Within DFT-PBEsol, a tetragonal CaZr2NbIn2(001) slab (P4/mmm) is found to have a work function φ of 2.70 eV.
an orthorhombic W5Mo(110) slab (Cmmm) was studied in r2SCAN+rVV10, where its specific surface energy equals 4.11 J m⁻².
Within DFT-r2SCAN, zinc-blende AlN is found to have a pressure derivative of the highest zone-centre vibrational frequency of 4.51 cm⁻¹ per GPa, a mode Grüneisen parameter γ_i for the highest zone-centre optical mode of 1.43, a pressure derivative of the highest Raman-active phonon frequency of 4.51 cm⁻¹ per GPa, a lowest Grüneisen coefficient of Brillouin-zone-centre vibrations with frequencies exceeding 50 cm⁻¹ of 1.43, a bulk modulus K under hydrostatic loading of 211 GPa and a highest Γ-point phonon frequency without LO–TO splitting of 664 cm-1. As measured, AlN (F-43m) has a highest zone-centre phonon of 646 cm⁻¹ (film, infrared spectroscopic ellipsometry).
Within DFT-r2SCAN, cubic V2W (Fd-3m) is found to have a formation energy from the elements of -0.05 eV per atom.
Within DFT-r2SCAN, Ca4TlPb3 (I4/mmm) is found to have a compression modulus of 37 GPa.
Within r2SCAN, from the optical spectrum, rhombohedral Zr6N7 (R-3) is found to have a Drude plasma frequency of 4.55 eV.
tetragonal ReGaGe (I4mm) was studied in DFT-HSE06, where its calculated band gap equals 0.43 eV.
Within DFT-r2SCAN, tetragonal CsSnBi (P-4m2) is found to have a formation energy from the elements of -0.37 eV per atom.
Within DFT-r2SCAN, hexagonal ordered RbW1.5Mo1.5Te1.5Se1.5 (P-6) is found to have a formation energy from the elements of -0.62 eV per atom.
orthorhombic GaGeAs (Pmn2_1) was studied in r2SCAN+rVV10, where its maximum directional lattice thermal conductivity at 300 K from the Boltzmann transport equation with r2SCAN equals 38.48 W/(m K).
Within r2SCAN+rVV10, tetragonal BeCdSn2As4 (I-42m) is found to have an a-axis lattice thermal conductivity at 300 K (r2SCAN, phonon BTE) of 14.93 W/(m K), a b-axis κ_l at T = 300 K obtained by solving the BTE with the r²SCAN functional of 14.93 W/(m K), a phonon thermal conductivity along the c axis at 300 K from r2SCAN Boltzmann transport calculations of 11.55 W/(m K), a phonon MFP at 50% of cumulative κ_L at 300 K from the Boltzmann transport equation with r2SCAN of 214.5 nm, an isotopically pure average lattice thermal conductivity at 300 K (r2SCAN, BTE) of 14.35 W/(m K) and a four-phonon contribution to the total scattering rate of heat-carrying phonons at 300 K (BTE, r2SCAN) of 13.0 %.
orthorhombic Sc3SbTe2 (Immm) was studied in r2SCAN+rVV10, where its modulus of elasticity in shear equals 38 GPa and its modulus of elasticity equals 96 GPa.
Within strained cells' stresses (r2SCAN+rVV10), Ag2MgSiTe4 (I-4) (temperature: 600, bands: hse06, carriers: electrons, doping: 19) is found to have a longitudinal modulus used as AMSET input of 64 GPa.
Within r2SCAN, from the optical spectrum, GeNbSe (P4/nmm) is found to have a Drude plasma frequency of 3.35 eV.
trigonal KLaCu2B2Se6 (P-3) was studied in DFT-HSE06, where its calculated band gap equals 2.76 eV.
Within DFT-r2SCAN, the (110) surface of TiZn2Sn (P4/mmm) is found to have a specific surface energy of 1.04 J m⁻².
Within DFT-HSE06, monoclinic KAg3Sn4Ge3Si3As12 (C2) is found to have a calculated band gap of 0.82 eV.
orthorhombic HgAlSbTe (Pmn2_1) was studied in DFT-HSE06, where its calculated minimum direct band gap equals 1.14 eV.
tetragonal ZnSiTeO6 (P4_2nm) was studied in DD-r2SCANH with spin-orbit coupling, where its calculated band gap equals 4.47 eV.
Zn2I5Cl (P21/m) was studied in r2SCANh (remark: without LO-TO splitting), where its top zone-centre optical mode equals 299 cm-1.
Within DFT-r2SCAN, an orthorhombic MnNiSn(112) slab (Cmcm) is found to have a work function φ of 4.34 eV.
trigonal ordered HgTa0.5Nb0.5HS2 (P3m1) was studied in r2SCAN+rVV10, where its V/N equals 17.5 Å^3/atom.
Within DFT-r2SCAN, Ag3HgVO4 (P1) is found to have a compression modulus of 85 GPa.
Within DFT-r2SCAN, the (001) surface of Rb2WO3(SeO3) (Pnma) is found to have a specific surface energy of 0.20 J m⁻².
tetragonal BaSrHgSn (P4/nmm) (temperature: 300, bands: hse06, carriers: holes, doping: 19) was studied in strained cells' levels (r2SCAN, without spin-orbit coupling), where its DP constant for holes equals 1.5 eV.
tetragonal Tl2BaSnTe4 (P-42_1c) (temperature: 300) was studied in Boltzmann equation in r2SCAN+rVV10, where its average κ_lat (r2SCAN+vdW, 300 K) equals 0.27 W/(m K), its r2SCAN BTE phonon thermal conductivity κ_ph in the direction of poorest heat conduction at 300 K equals 0.24 W/(m K), its lattice thermal conductivity anisotropy ratio κ_max/κ_min at 300 K (BTE, r2SCAN) equals 1.23, its r2SCAN BTE mode-averaged phonon linewidth normalized by frequency at 300 K equals 4.92 % and its proportion of κ_L due to wave-like phonon tunnelling at 300 K (Boltzmann equation, r2SCAN) equals 34.44 %.
Within Eliashberg theory (on r2SCAN's linear response, with PBEsol's spin-orbit correction), orthorhombic HfTa2C3 (Immm) is found to have a r2SCAN superconducting coherence length in the clean limit, including any spin-orbit correction of 126 nm, a r2SCAN λ⟨ω²⟩ with spin-orbit correction where applied of 1170 meV² and an α²F-weighted log-average phonon energy from r2SCAN, including any correction for SOC of 23.9 meV.
RhSi2 (Fm-3m) was studied in DFT-PBEsol, where its mass density equals 5.90 g/cc, its formation energy with respect to competing phases equals 46 meV/atom and its DOS at E_F equals 0.32 per eV per atom.
Within DFT-r2SCAN, perovskite CaFeO3 (Pnma) is found to have a mass density of 4.54 g/cc and a DOS at E_F of 0.18 per eV per atom.
orthorhombic SrLa2Ta2O3N4 (Cmc2_1) was studied in HSE06 with spin-orbit coupling, where its overall weight of one spin axis in the CB-edge spin texture with the HSE06 hybrid functional equals 100 %, its valley splitting Δ_v of the valence band edge at the HSE06 level equals 0.000 meV and its HSE06+SOC band gap indirectness (E_dir − E_g) equals 0.05 eV.
a hexagonal KZnAs(11-22) slab (P6_3/mmc) was studied in r2SCAN+rVV10, where its specific surface energy equals 0.65 J m⁻².
α-LiMgP was studied in r2SCAN+rVV10, where its compression modulus equals 58 GPa.